Li2RbAs in #225 was studied in AM05, where its theoretical smallest direct gap equals 1.342 eV. Within PBE0, Pb2SnO4 in #1 (biaxially strained by +1.5% in the (001) plane) is found to have a theoretical smallest direct gap of 3.588 eV. Within revPBE0, ditantalum pentoxide in #65 ([100]–[010] shear strain: +5.4%) is found to have a theoretical smallest direct gap of 5.231 eV. In the lab, unstrained Ta2O5 (Amm2) shows a band gap of 4.0 eV (powder, diffuse reflectance). Within HSE06 hybrid DFT, Zn3CdO4 in #115 (-0.5% strain applied along the [001] axis) is found to have a theoretical smallest direct gap of 1.832 eV, an energy relative to the unstrained cell of 0.056 meV/atom and a uniaxial stress, positive in tension of -0.270 GPa. In experiments on Zn3CdO4 (alloy, P63mc), the band gap is 2.46 eV (film, near-band-edge luminescence). silver(I) dicyanamide in #62 was studied in GAM, where its theoretical smallest direct gap equals 3.927 eV. Within AM05, CsKS in P42/mmc (on the lattice of CsRbS) is found to have a theoretical smallest direct gap of 2.050 eV. Ca4SSe3 in #65 (-3.6% biaxial strain parallel to (001), zero out-of-plane strain) was studied in DD-RSH-CAM, where its theoretical smallest direct gap equals 3.327 eV. Sn3PtS7Se in #160 was studied in rSCAN, where its theoretical smallest direct gap equals 1.086 eV.